Calculated properties

In the lab, Cu3N (cubic anti-ReO3, Pm-3m) shows a highest zone-centre phonon of 629.1 cm⁻¹ (film, FTIR reflectivity and transmissivity). According to PET-OMat-S (machine-learned potential), Cu3N (space group P6322) (on the lattice of Ni3N) (remark: without LO-TO splitting) has a highest-frequency Γ mode without LO–TO splitting of 622 cm-1. At the mBJ level, chalcopyrite BeSiN2 (space group I-42d) (+2% biaxial strain in the (110) plane) shows a computed Eg^dir of 5.096 eV. At the LAK level, TiY₃O (space group Pm3̄m, No. 221) shows a net magnetic moment μ of 0.67 μB per atom. According to r2SCAN meta-GGA, Rh₂Lu₂Sb (space group Immm, No. 71) has a ΔHf of -0.96 eV atom⁻¹. According to HSE06 hybrid DFT, Al₂GaInSbAs₃ (space group Cm, No. 8) has an average volume per atom of 25.8 Å^3/atom. According to WC, half-Heusler RuNbSb (space group F4̄3m, No. 216) (-3.6% biaxial (001) strain at constant perpendicular cell length) has a computed Eg^dir of 1.300 eV. According to LAK, Co₃Ni (space group Pm3̄m, No. 221) has a net magnetic moment μ of 1.63 μB per atom. At the optPBE-vdW level, Sn2ZrS4Se2 (space group P3m1) shows a ΔHf of -0.83 eV atom⁻¹. At the MS2 level, Hg₄MgSe₂Te₃ (space group R3m, No. 160) (remark: doubtful: it includes the strain energy of another functional's geometry) shows a ΔHf of -0.31 eV atom⁻¹. According to r2SCAN meta-GGA, PbB₂ZrS₃O₃ (space group P1, No. 1) has a highest Γ-point phonon frequency of the simulation cell of 1269 cm-1 and an energy of mixing ΔE_mix (reference states: PbB₂ZrO₆ and PbB₂ZrS₆, both in space group R3̄) of -7.511 meV atom⁻¹. According to AM05, SnIn₂Au₂Sb (space group R3m, No. 160) has a DOS within ~0.2 eV of EF of 0.344 states/eV per atom. At the rev-vdW-DF2 level, NbHf₂VC₄ (space group Pmmm, No. 47) shows a DOS within ~0.2 eV of EF of 0.394 states/eV per atom. At the r2SCAN+rVV10 level, SnHfS2Se2 (space group P3m1) (on the lattice of SnPtS2Se2) shows a frequency of the lowest Γ-point optical mode (negative values denote imaginary frequencies) of 21.28 cm-1. At the rVV10 level, InSbS₃ (space group Cmc2₁, No. 36) (ε_[010] = +1.2%, uniaxial) shows a computed Eg^dir of 1.158 eV. At the DSH level, ThLi₂Rb₂O₄ (space group C2/m, No. 12) shows a computed energy gap of 6.93 eV. At the HSE06+D3(BJ) level, Sb₂Se₂Te (space group R3̄m, No. 166) shows a computed Eg^dir of 0.539 eV. According to PBEsol0, GaIn₂N₃ (space group P3̄m1, No. 164) (at the lattice parameters of Sc₂GaN₃) has a computed Eg^dir of 3.072 eV. At the TM level, SnCsSb (space group P3m1, No. 156) shows a computed energy gap of 0.29 eV. According to rev-vdW-DF2, In₃Te₄ (space group R3̄m, No. 166) has a DOS within ~0.2 eV of EF of 0.224 states/eV per atom. According to PET-OMat-S (machine-learned potential), MgAg2SiSe4 (space group I-42m) has an arithmetic mean of the Voigt and Reuss shear moduli of 14.78 GPa, a Young's modulus (Voigt–Reuss–Hill average) of 40.20 GPa, a C11 of 59.91 GPa, a C12 of 42.12 GPa, a C13 of 40.77 GPa and a C33 of 62.45 GPa. At the EV93 level, Cu2InAlO4 (space group C2/m) shows an electron effective mass m* of 0.53 m0. According to r2SCAN meta-GGA, Na₂KCsTe₂ (space group P4mm, No. 99) has an electron effective mass m* of 0.26 m0. According to r2SCAN+rVV10, CuAgLa₂ (space group Amm2, No. 38) has a ΔHf of -0.16 eV atom⁻¹. According to HSEsol+SOC, RhPSe (space group P2₁3, No. 198) has an average volume per atom of 15.8 Å^3/atom.